First-principles data

r2SCAN shifted to the HSE06 gap + spin-orbit coupling gives Ca6N3IF2 [P-3m1] a computed offset of the absorption onset above the band gap of 0.64 eV, a photon energy at which the direct absorption coefficient reaches 10 μm⁻¹ of 3.55 eV, a linear absorption coefficient (direct transitions, 589 nm) of 0.00 per μm and an ideal PCE at 0.5 μm absorber thickness (direct transitions only) of 4.3 %.
r2SCAN gives hexagonal Y3RhPd2In3 [#189] an interband ε2 at 0.5 eV of 53, an interband ε2 at 0.75 eV of 45, an interband ε2 at 1 eV of 35, an interband ε2 at 1.25 eV of 20, an interband ε2 at 1.5 eV of 14 and an interband ε2 at 2 eV of 13.
r2SCAN gives monoclinic Mg17Zn11Si [#8] a number of electrons in occupied 3d states per Zn atom of 10, a normalized first moment of the occupied Zn 3d projected density of states about EF of -7.66 eV, a number of electrons in occupied 3p states per Si atom of 4.2 and a normalized first moment of the occupied Si 3p projected density of states about EF of -3.33 eV.
Experimentally, CuFeS2 (I-42d) has a shear modulus of 26.94 GPa (tetragonal chalcopyrite, ceramic, 300 K, derived from ultrasonic sound velocities), a Young's modulus of 69.9 GPa (tetragonal chalcopyrite, ceramic, 300 K, derived from ultrasonic sound velocities), a density of 4.2 g/cm³ (tetragonal, 298 K) and a bulk modulus of 77 GPa (chalcopyrite, tetragonal, 300 K, high-pressure powder neutron diffraction). r2SCAN predicts that CuFeS2 [I-42d] has a G of 26.9 GPa, a modulus of elasticity of 72.9 GPa, a Poisson ratio of 0.35, a crystallographic density Dx of 4.23 g cm⁻³, a modulus of hydrostatic compression of 83.5 GPa and a universal anisotropy index A^U of 0.52.